Simulation summary

| compound | symmetry | experiment | functional | ΔE_f [eV/atom] |
|---|---|---|---|---|
| orthorhombic perovskite magnesium titanate | - | MgTiO3 (R-3): formation enthalpy = -1570 kJ/mol, or -3.26 eV/atom (298 K, Kubaschewski's thermochemical tables) | MACE-MPA-0 (machine-learned potential) | -3.03 |
| cesium rubidium iridium oxide (Cs2RbIrO6) | Fm-3m | - | PBEsol | -1.08 |